Calculated properties

Compound & Symmetry & Case & Functional & Remark & Result & measured \\
\hline
ordered Sn$_{0.1}$Ge$_{0.8}$Si$_{0.1}$ & #8 & - & SevenNet-0 (machine-learned potential) & - & formation energy from the elements 0.0 eV atom⁻¹ & - \\
CoGa$_2$ & #123 & - & DFT (r2SCAN) & - & electronic DOS in a window of about ±0.2 eV centered on the Fermi energy 0.371 states/eV per atom; average Fermi velocity 5.892 10⁵ m/s & - \\
AlN & P63/mmc & at 2 GPa & rev-vdW-DF2 & - & length of lattice vector a 3.115 angstrom; unit-cell edge length c 6.829 angstrom; volumetric mass density 2.373 g/cm³; mean NN distance 1.798 angstrom; average Al-site bond length (3 nearest neighbors) 1.798 angstrom & AlN (P63mc) at ambient pressure: density 3.3 g/cm³ (ceramic, 99% purity); AlN (graphite-like (g-AlN), P63/mmc): a = 3.08 Å (film, few-monolayer epitaxial layer on nitrided Si(111)) \\
CPbSiTe & #160 & at a pressure of 3 GPa & rVV10 & - & calculated electronic band gap 0.0 eV & - \\
ordered Hf$_{0.5}$Ti$_{0.5}$Si & #11 & - & DFT (PBEsol) & - & cell volume per atom 16 Å³ per atom & - \\
Cu2InGaO4 & P-3m1 & - & RPBE & - & elastic stiffness constant C$_{33}$ 311.5 GPa; elastic stiffness constant C$_{44}$ 13.84 GPa; Hill-averaged Poisson ratio 0.368; longitudinal sound speed in the polycrystalline material 5.153 km/s; S-wave velocity of the polycrystalline material 2.357 km/s; elastic Debye temperature θ$_D$ 332.9 K & - \\
FeS$_2$Se$_2$Zr$_2$ & #8 & -0.5% equibiaxial strain in (001) & DFT (LDA) & - & largest on-site spin moment 2.394 μ_B & - \\
4Hb-Se$_2$Ta & #194 & -3.6% equibiaxial strain in (0001) & DFT (LDA) & - & cell volume per atom 19 Å³ per atom & unstrained Se2Ta (P63/mmc): volume 21.75 Å³/atom (diffraction) \\
ordered W$_{0.5}$Mo$_{0.5}$S$_2$ & #187 & +1.5% equibiaxial strain in (0001) & GFN1-xTB (tight binding) & doubtful: it relaxed to a cell whose proportions differ from the given one's by over 8%; without LO-TO splitting & highest optical phonon frequency at Γ 435 1/cm & - \\
O$_8$Ti$_3$V & #8 & -0.5% equibiaxial strain in (001) & DFT (PBE) & - & cell volume per atom 12 Å³ per atom & - \\
AuZn & #221 & lattice fixed to that of MnZn & DFT (PBEsol) & without LO-TO splitting & highest optical phonon frequency at Γ 235 1/cm & - \\
As$_2$In$_3$P & #186 & - & PET-OMat-S+D3(BJ) (machine-learned potential) & - & lowest zone-center optical phonon frequency (negative if imaginary) 27.25 1/cm & - \\
O$_8$Sn$_2$TiZr & #82 & - & DFT (PBE) & - & cell volume per atom 11 Å³ per atom & - \\
Ga$_4$SSe$_2$Te & #156 & - & GW (G0W0@PBE) & - & calculated E$_g$^dir 1.143 eV & - \\
chalcopyrite CuAlS2 & I-42d & on the lattice of CuGaS2 & DFT (PBEsol) & - & electron effective mass 0.20 m_e & unstrained CuAlS2 (I-42d): electron mass 0.12 m_e (single crystal, exciton reflectivity analysis) \\
O$_6$Pb$_2$TiZr & #123 & - & PW91 & doubtful: it includes the strain energy of another functional's geometry & formation energy from the elements -2.4 eV atom⁻¹ & - \\
ZrPtS4 & C2/m & - & PET-OMat-S+D3(BJ) (machine-learned potential) & - & G$_H$ 25.60 GPa; Young's modulus (Voigt–Reuss–Hill average) 64.01 GPa; Hill-averaged Poisson ratio 0.250 & - \\
Mo$_3$Ta & #65 & - & DFT (PBEsol) & - & volumetric mass density 12.27 g/cm³; mean NN distance 2.703 angstrom; length of lattice vector a 3.164 angstrom; unit-cell parameter b 4.508 angstrom; unit-cell edge length c 8.897 angstrom; average Mo-site bond length (8 nearest neighbors) 2.735 angstrom & - \\
FeMn$_2$Ni$_9$ & #65 & +1% equibiaxial strain in (001) & DFT (PBEsol) & - & electronic DOS in a window of about ±0.4 eV centered on the Fermi energy 0.865 states/eV per atom; spin polarization P close to the Fermi level -11.63 %; largest on-site spin moment 3.120 μ_B; energy relative to the unstrained structure 1.527 meV/atom; direction-averaged in-plane stress σ$_{ip}$ (positive for tension) 2.388 GPa & - \\
Pt3In3Ga2 & Pmm2 & - & PET-OMat-S (machine-learned potential) & - & cell volume per atom 20 Å³ per atom & - \\
O$_6$Pb$_2$SnZr & #99 & - & HSE06@PBE & - & calculated electronic band gap 3.5 eV & - \\
Li2MnCu2O4 & Cmcm & - & PBE+U & - & cell volume per atom 11 Å³ per atom & - \\
CdSe$_3$Zn$_2$ & #156 & uniaxial [11$\bar{2}$0] strain of +0.5% & DFT (r2SCAN) & - & direction-averaged hole mass m$_h$ (harmonic mean) 0.366 m_e; energy relative to the unstrained structure 0.115 meV/atom; tension-positive uniaxial stress 0.305 GPa & - \\
AgAu & #6 & - & RPBE & - & calculated electronic band gap 0.0 eV & - \\